Compound & Symmetry & Case & Functional & Remark & Result & measured \\
\hline
ordered NiGe$_{0.5}$Si$_{0.5}$ & P2$_{1}$/m & neutral antisite Ni on the Ge sublattice, simulation box of 32 atoms & PBE & - & D(E) averaged from about 0.4 eV below to about 0.4 eV above E$_{F}$ 0.410 states/eV per atom & - \\
GaAl5As6 & P3m1 & Si substituting for Al (site 4 of 5), 5% Si & r²SCAN & - & a-axis lattice constant 4.012 Å; c 19.59 Å; mean distance between the dopant and its 4 nearest neighbours 2.415 Å; atomic volume change ΔΩ/Ω$_{0}$ -0.410 % & - \\
Ga$_{2}$Al$_{2}$P$_{3}$Cl$_{3}$ & - & (100) surface slab, approximately 10 Å thick, indexed in the ordered unit cell, with Sb on the outermost P sites & LDA & - & VBM depth below vacuum 5.22 eV & - \\
TiTaAl$_{4}$ & Amm2 & (010) slab, t$_{film}$ = 7.8 Å & PBEsol & - & D(E) averaged from about 0.2 eV below to about 0.2 eV above E$_{F}$ 0.513 states/eV per atom & - \\
InAlGa2P4 & Cm & (010) surface, 9.9 Å film & HSE06@PBE & - & theoretical E$_{g}$ (direct) 2.433 eV & - \\
Sc$_{3}$PO$_{7}$ & R3m & - & PBE & doubtful: it includes the strain energy of another functional's geometry & formation energy from the elements -3.11 eV per atom & - \\
Na$_{3}$BiO$_{4}$ & P2/c & - & LAK & doubtful & harmonic mean of the directional hole effective masses 3.497 m₀ & - \\
orthorhombic tungsten ditelluride & - & 2D form, thickness of 2 layers & PBEsol & - & work function 4.32 eV & WTe2 (Pmn21): work function = 4.9 eV ((001) face, laser ARPES) \\
CoAgCu2 & P4/mmm & - & PBE & - & wavenumber of the lowest-lying optical phonon at the Brillouin zone centre (negative if imaginary) 88.69 cm^-1 & - \\
ZrNbN$_{2}$ & P$\bar{3}$m1 & Se replacing N (next to 6 Nb), site fraction 1/16 & PBE & - & a-axis lattice constant 3.125 Å; c 11.24 Å; mean distance between the dopant and its 6 nearest neighbours 2.454 Å; atomic volume change ΔΩ/Ω$_{0}$ 4.384 % & - \\
CaH$_{4}$CdO$_{4}$ & - & neutral H vacancy defect (site 2 of 2) in a sheet, 20-atom host supercell, chemical potentials taken from the elemental phases & PBE+D3(BJ) & doubtful: it includes the strain energy of another functional's geometry & formation energy E$_{f}$ 2.98 eV & - \\
CoAgCuIn & P3m1 & - & PBEsol & - & theoretical electronic band gap 0.00 eV & - \\